Simulation summary

Task: estimate the GGA-PBEsol result for ZnCd2MgS4 [P3m1].
Answer: direction-averaged hole mass mh (harmonic mean) 0.431 m₀, G_VRH 19.50 GPa, Young's modulus (Voigt–Reuss–Hill average) 53.06 GPa, single-crystal elastic constant C11 88.92 GPa and single-crystal elastic constant C12 51.48 GPa

Task: estimate the GGA-PBE result for PbZrBa2O6 [P4/mmm] (+3% biaxial strain parallel to (001), zero out-of-plane strain).
Answer: direction-averaged in-plane stress σip (positive for tension) 7.651 GPa

Task: estimate the GGA-PBEsol result for InMn2NaTe4 [I-42m].
Answer: theoretical Eg^dir 1.507 eV

Task: estimate the GGA-PBE result for Sn2ZrBa3O9 [Cmmm].
Answer: lattice constant a 5.934 Å, b-axis lattice constant 17.80 Å, cell length c 4.219 Å, calculated density 6.593 g/cm^3 and mean distance to the closest neighbouring atom 2.266 Å

Q: What does PBE0@PBE give for PbSrRb2Br6 [P21/c]?
A: The theoretical band-gap energy is 4.07 eV.

Task: estimate the r2SCAN meta-GGA result for wurtzite GaSb [P63mc] (-3% biaxial strain in the (10-10) plane, other dimensions held).
Answer: theoretical Eg^dir 0.256 eV
When GaSb (P63mc) is measured, the band gap is 0.84 eV (nanostructure, monochromated valence EELS onset).

Q: What does PET-OMat-S+D3(BJ) (machine-learned potential) give for MoWS3Te [P3m1] (under biaxial strain of -1.5% in the (0001) plane)?
A: The wavenumber of the lowest-lying optical phonon at the Brillouin zone centre (negative if imaginary) is 28.41 1/cm.

Q: What does GGA-PBEsol give for HfPbAg2S4 [C2/m]?
A: The theoretical Eg^dir is 0.357 eV.

Q: What does GFN1-xTB (tight binding) give for GaB7N8 [Imm2] (at 1 GPa)?
A: The volume per atom is 9.8 Å³ per atom.

Task: estimate the PBE+D3(BJ) result for PbGePAs [R3m].
Answer: theoretical band-gap energy 0.30 eV

Q: What does GGA-PBE give for GeSnC2 [R3m] (+1.6% uniaxial strain along [0001])?
A: The ⟨ε⊥⟩ is -0.147 %.

Q: What does PBE+D3(BJ) give for hexagonal GaTe?
A: The formation energy per atom is -0.31 eV/atom.
In experiments on GaTe (C2/m), the formation enthalpy is -78 kJ/mol (298 K, calorimetry).

Q: What does r2SCAN meta-GGA give for Ni2RhAl3 [P4/mmm]?
A: The electronic density of states near the Fermi level (within about 0.2 eV) is 0.361 states/eV per atom.

Q: What does GGA-PBE give for ZnSiO3 [Pmn21] (remark: without LO-TO splitting)?
A: The maximum zone-center phonon frequency (no LO-TO splitting) is 1207 1/cm.

Task: estimate the PET-OMat-S+D3(BJ) (machine-learned potential) result for GaIn2Sc2N5 [Cm].
Answer: G_VRH 105.2 GPa, Young's modulus (Voigt–Reuss–Hill average) 265.1 GPa, VRH Poisson's ratio 0.261, longitudinal wave speed cL in a polycrystal 7.004 km/s, vt (polycrystal) 3.985 km/s and Debye temperature ΘD from the average sound velocity 584.0 K

Q: What does PET-OMat-S (machine-learned potential) give for CoSiC [F-43m]?
A: The wavenumber of the lowest-lying optical phonon at the Brillouin zone centre (negative if imaginary) is -215.4 1/cm.